monoclinic PdZrSe4 (space group P2/m, monoclinic) | PET-OMAD-S (machine-learned potential) (remark: doubtful: it includes the strain energy of another functional's geometry) | heat of formation: -0.73 eV/atom
orthorhombic Sn2CuAuNi4 (space group Amm2, orthorhombic), -1% uniaxial strain along [100] | WC | electronic density of states near the Fermi level (within about 0.2 eV): 0.585 states/eV per atom
orthorhombic Nb2TiZrSi4 (space group Pmm2, orthorhombic) | DFT (r2SCAN) | density ρ: 5.641 g cm⁻³ | mean NN distance: 2.607 Å | a-axis length: 3.643 Å | b lattice parameter: 7.542 Å | cell length c: 4.684 Å | average first-shell bond length around the Nb site: 2.770 Å
tetragonal CuO (space group P42/mmc, tetragonal) | PET-MAD-S 1.6 (machine-learned potential) | average volume per atom: 10.7 Å^3/atom [experiment: CuO (C2/c): volume = 10.13 Å³/atom (diffraction)]
orthorhombic P2TeO8 (space group Pnnm, orthorhombic), started as P21/c | DFT (r2SCAN) | calculated VBM–CBM gap: 0.53 eV
cubic AlAg3 (space group Fm-3m, cubic) | EAM (force field) (remark: without LO-TO splitting) | ω_max(Γ): 201 cm-1
hexagonal NbCrSe4 (space group P-6m2, hexagonal) | rev-vdW-DF2 (remark: doubtful) | heat of formation: -0.65 eV/atom
orthorhombic V2NbSi6 (space group C222, orthorhombic) | MACE-MPA-0 (machine-learned potential) | incompressibility: 206 GPa
GeSi5N8 (space group Pm) | GFN1-xTB (tight binding) | average volume per atom: 11.6 Å^3/atom
tetragonal NbHf3O8 (space group P-4m2, tetragonal), +1.6% biaxial strain in the (110) plane | DFT (PBE) | strain energy E_s: 5.795 meV/atom | avg. in-plane stress (+ = tension): 5.325 GPa
hexagonal AlInZr4N2 (space group P-6m2, hexagonal), +2% biaxial strain in the (0001) plane | DFT (PBE) | electronic density of states near the Fermi level (within about 0.2 eV): 0.381 states/eV per atom
Zr2SnTeS2Se3, sheet | DFT (PBE) | electronic density of states near the Fermi level (within about 0.2 eV): 0.212 states/eV per atom
orthorhombic FeNbB (space group Fmmm, orthorhombic) | DFT (PBE) | magnetic moment per atom: 0.00 Bohr magnetons per atom
rhombohedral ZnSiN2 (space group R3m, rhombohedral) | PBE+D3(BJ) | calculated min. direct gap: 0.681 eV
rhombohedral Sc4YN5 (space group R-3m, rhombohedral) | DFT (PBEsol) | a-axis length: 3.215 Å | cell length c: 39.38 Å | density ρ: 4.789 g cm⁻³ | mean NN distance: 2.264 Å | minimum first-shell coordination distance d_min of Y: 2.355 Å | largest Y–ligand distance in the first coordination shell: 2.355 Å
CaFeO2 (space group P4/mmm) | HSEsol | calculated VBM–CBM gap: 0.00 eV
CoCu2Al (space group R-3m) | PET-OMat-S (machine-learned potential) | average volume per atom: 12.4 Å^3/atom
VHfS4, sheet, -1.6% uniaxial strain in its plane, at right angles to a shortest lattice vector | DFT (PBEsol) | a-axis length: 3.399 Å | b lattice parameter: 5.796 Å | mean NN distance: 2.396 Å | vertical height h between the lowest and highest atoms: 2.983 Å | minimum first-shell coordination distance d_min of S: 2.377 Å | largest S–ligand distance in the first coordination shell: 2.492 Å
trigonal GaCuSSe (space group P3m1, trigonal), +1.5% uniaxial strain along [0001] | DFT (PBEsol) | mean strain normal to the load axis: -0.460 %
monoclinic WSnO5 (space group Pm, monoclinic), +0.8% biaxial strain in the (001) plane | DFT (PBEsol) | largest O–ligand distance in the first coordination shell: 2.159 Å | strain perpendicular to the (001) plane: -0.192 %
monoclinic Mn4ScNaAs4 (space group C2/m, monoclinic), +2% biaxial strain in the (010) plane | MACE-MPA-0 (machine-learned potential) | average volume per atom: 16.8 Å^3/atom
trigonal Zn3CdS4 (space group P3m1, trigonal), -1.5% biaxial strain in the (0001) plane | PBE0@PBE | calculated VBM–CBM gap: 3.21 eV [experiment: Cd0.25Zn0.75S (alloy, P63mc): band gap = 3.2 eV (film, optical absorption)]
trigonal Zn2CdMgS4 (space group P3m1, trigonal) | DFT (PBEsol) | average volume per atom: 21.7 Å^3/atom
tetragonal AgSe3 (space group P4/mmm, tetragonal) | PBE+D4 | lowest optical-branch frequency at the BZ center (negative for an imaginary mode): 23.68 cm-1